## Cs2NiP2S6 (P21/c), neutral P-on-Ni antisite, 44-atom cell
r2SCAN50 results
computed largest gap near E_F: 5.145 eV
computed HOMO-LUMO gap: 5.145 eV
net magnetic moment of the simulation cell (spin only): 5 μ_B
largest on-site spin moment: 1.778 μ_B

## cubic Rb₂CaCdF₆ (rubidium calcium cadmium fluoride) (Fm3̄m, cubic)
AM05 results
computed largest gap near E_F: 5.119 eV
computed HOMO-LUMO gap: 5.119 eV

## Ga3AlNP3 (Pmm2)
DFT-HSE06 results
computed largest gap near E_F: 1.535 eV
computed HOMO-LUMO gap: 1.535 eV

## orthorhombic Li₂FeBr₄ (lithium iron bromide) (Cmmm, orthorhombic)
DFT-r2SCAN results
remark: doubtful
computed largest gap near E_F: 1.080 eV
computed HOMO-LUMO gap: 1.080 eV

## hexagonal BaNiO₃ (barium nickel oxide) (P6₃mc, hexagonal), Hf incorporated on the Ni sublattice (Hf_Ni), 1 in every 6 substituted
DFT-HSE06 results
computed largest gap near E_F: 3.323 eV
computed HOMO-LUMO gap: 3.323 eV

## SrYAgSTe2 (Cmcm), neutral Y vacancy, 36-atom cell
DD-r2SCANH results
remark: doubtful: the cell, or its vacuum, may be too small for this result
computed largest gap near E_F: 1.178 eV
net magnetic moment of the simulation cell (spin only): 1 μ_B
largest on-site spin moment: 0.138 μ_B

## cubic AlF₃, Ge incorporated on the Al sublattice (Ge_Al), 1 in every 16 substituted
HISS results
computed largest gap near E_F: 5.811 eV
computed HOMO-LUMO gap: 2.689 eV
net magnetic moment of the simulation cell (spin only): 1 μ_B
largest on-site spin moment: 0.367 μ_B
expt.: undoped AlF3 (R-3c): band gap 11.0 eV (approximate value)

## trigonal HfSn₄S₃Se₇ (P3m1, trigonal)
rVV10 results
computed largest gap near E_F: 0.201 eV
computed HOMO-LUMO gap: 0.201 eV

## Cd6ZnS7 (I-4m2), neutral Zn-on-Cd antisite (site 1 of 3), 28-atom cell
DD-r2SCANH results
computed largest gap near E_F: 2.707 eV
computed HOMO-LUMO gap: 2.707 eV

## HgZn3S4 (Pmn21)
DFT-PBEsol results
computed largest gap near E_F: 1.275 eV
computed HOMO-LUMO gap: 1.275 eV

## Mg2Zn2STe3 (Pm), neutral Te vacancy (site 2 of 3), 32-atom cell
PBEsol+D3(BJ) results
computed largest gap near E_F: 1.557 eV
computed HOMO-LUMO gap: 1.557 eV

## monoclinic Sc₃InAl₂N₆ (scandium indium aluminum nitride) (Pm, monoclinic), Pb incorporated on the Sc sublattice (Pb_Sc) (site 2 of 3), 1 in every 12 substituted
AM05 results
computed largest gap near E_F: 0.819 eV
computed HOMO-LUMO gap: 0.000 eV

## tetragonal Mg₃BN₃ (P4/mmm, tetragonal)
HSE12s results
computed largest gap near E_F: 1.234 eV
computed HOMO-LUMO gap: 1.234 eV

## orthorhombic Zn₇SSe₆ (Imm2, orthorhombic), neutral Se-site vacancy (V_Se) (site 3 of 3), supercell of 28 atoms
DFT-HSE06 results
computed largest gap near E_F: 2.114 eV
computed HOMO-LUMO gap: 2.114 eV

## trigonal SrZn₂P₂ (strontium zinc phosphide) (P3̄m1, trigonal)
DFT-PBEsol results
computed largest gap near E_F: 0.722 eV
computed HOMO-LUMO gap: 0.722 eV
expt.: band gap 1.7 eV (powder, diffuse reflectance)

## monoclinic Zn₆S₄SeTe (Cm, monoclinic), neutral Te antisite on the Zn site (Te_Zn) (site 4 of 6), supercell of 36 atoms
DFT-HSE06 results
computed largest gap near E_F: 1.218 eV
computed HOMO-LUMO gap: 1.218 eV

## ScInGa2N4 (C2/m)
DFT-HSE06 results
computed largest gap near E_F: 2.699 eV
computed HOMO-LUMO gap: 2.699 eV

## trigonal HgZn₂STe₂ (P3m1, trigonal), neutral Te-site vacancy (V_Te) (next to 3 Hg and 1 Zn), supercell of 24 atoms
DFT-HSE06 results
computed largest gap near E_F: 0.671 eV
computed HOMO-LUMO gap: 0.671 eV

## chalcopyrite CuBSe2 (I-42d)
r2SCANh results
computed largest gap near E_F: 2.332 eV
computed HOMO-LUMO gap: 2.332 eV

## tetragonal WO₃ (tungsten oxide) (P4̄2₁m, tetragonal), Ru incorporated on the W sublattice (Ru_W), 1 in every 8 substituted
MS-PBEl results
remark: doubtful
computed largest gap near E_F: 0.256 eV
expt.: undoped WO3 (phase not stated): band gap 2.6 eV (direct)

## orthorhombic RbH₂SeI (Pmma, orthorhombic)
DFT-HSE06 results
remark: doubtful: it relaxed to a cell whose proportions differ from the given one's by over 8%
computed largest gap near E_F: 4.527 eV
computed HOMO-LUMO gap: 4.527 eV

## ordered W₀.₂Mo₀.₈S₀.₈Se₁.₂, Sb incorporated on the Se sublattice (Sb_Se) (site 1 of 6) in a sheet, 1 in every 12 substituted
DFT-PBEsol results
computed largest gap near E_F: 1.376 eV
computed HOMO-LUMO gap: 0.000 eV

## monoclinic TiPt₃S₃Se₅ (Cm, monoclinic)
r2SCAN+D3(BJ) results
computed largest gap near E_F: 0.261 eV
computed HOMO-LUMO gap: 0.261 eV

## monoclinic MgV₂O₆ (magnesium vanadium oxide) (C2/c, monoclinic), Cu incorporated on the Mg sublattice (Cu_Mg), 1 in every 4 substituted
LC-ωPBE results
computed largest gap near E_F: 8.919 eV
computed HOMO-LUMO gap: 8.919 eV
net magnetic moment of the simulation cell (spin only): 1 μ_B
largest on-site spin moment: 0.786 μ_B